First-principles data

Task: estimate the DFT (LDA) result for SrCaBr4 (space group P4/nmm).
Answer: orientationally averaged effective hole mass (harmonic average) 1.330 m_e

Task: estimate the DFT-PBE result for PbAs2Nb2O9 (space group I4/mmm).
Answer: volume 12.9 A^3/atom

Task: estimate the PBE+SOC result for AuTlTe2 (space group I-4m2) (remark: doubtful: it includes the strain energy of another functional's geometry).
Answer: enthalpy of formation 0.00 eV per atom

Task: estimate the DFT-PBEsol result for Zn2SeS (space group P3m1) (+1% uniaxial strain along [11-20]).
Answer: unit-cell parameter a 3.877 Å, cell parameter along the c axis 12.72 Å, crystal density 4.815 g cm⁻³, average distance from each atom to its closest neighbor 2.360 Å, shortest Zn–X distance (X in the first shell) 2.320 Å and longest Zn–X distance (X = first-shell neighbor) 2.446 Å

Q: What does MACE-MPA-0 (machine-learned potential) give for MgCd2Zn2O5 (space group C2/m) (-2.25% uniaxial strain along [100], other dimensions held)?
A: The E_strain is 4.171 meV/atom and the uniaxial stress (+ tensile, − compressive) is -5.329 GPa.

Task: estimate the DFT-PBEsol result for AlGaO3 (space group R32).
Answer: enthalpy of formation -2.54 eV per atom

Q: What does GFN1-xTB (tight binding) give for 2H-WSe2 (space group P63/mmc) (+0.75% biaxial strain in the (0001) plane)?
A: The orientationally averaged effective hole mass (harmonic average) is 0.725 m_e, the E_strain is 1.338 meV/atom and the average in-plane stress (σ_xx + σ_yy)/2 (tensile > 0) is 1.475 GPa.
In the lab, WSe2 (monolayer, P63/mmc) shows a hole mass of 0.45 m_e (monolayer, temperature dependence of Shubnikov-de Haas oscillation amplitude).

Q: What does PET-OMat-S (machine-learned potential) give for BeMg3Hg3S7 (space group R3m)?
A: The enthalpy of formation is -0.74 eV per atom.

Task: estimate the DFT-PBEsol result for Fe6CoPd (space group Amm2) (+0.75% shear strain between [100] and [010]).
Answer: mean density of states in a window of roughly ±0.2 eV centred on E_F 0.765 states/eV per atom, spin polarisation near the Fermi level -53.63 %, maximum site-projected spin moment 2.712 μ_B, E_strain 0.271 meV/atom and shear stress component 0.995 GPa

Task: estimate the DFT (r2SCAN) result for Th3B2C3 (space group P2/m).
Answer: volume 16.2 A^3/atom

Q: What does DFT-PBEsol give for In2GaPAs2 (space group Imm2) (remark: doubtful: it includes the strain energy of another functional's geometry)?
A: The enthalpy of formation is -0.21 eV per atom.

Q: What does PBE+D3(BJ) give for NbSe2Br2 (space group C2/m) (+3.6% biaxial strain in the (001) plane)?
A: The frequency of the lowest Γ-point optical mode (negative values denote imaginary frequencies) is 50.56 cm-1.

Q: What does PBE0 give for cubic calcium zirconium trioxide?
A: The computed band gap E_g is 5.67 eV.

Task: estimate the DFT-PBE result for Co4HfZrNi4 (space group Cmmm) (on the lattice of Co4HfZrSi4).
Answer: magnetic moment per atom 0.64 Bohr magnetons per atom

Task: estimate the AM05 result for MgYAuPb (space group F-43m) (+1% biaxial strain in the (001) plane).
Answer: volume 22.8 A^3/atom

Q: What does GW (G0W0 from PBE) give for Al2O3 (space group R3m) (-0.75% biaxial strain in the (0001) plane)?
A: The computed band gap E_g is 6.88 eV.
Experiment gives unstrained Al2O3 (phase not stated) a band gap of 9.0 eV (bulk).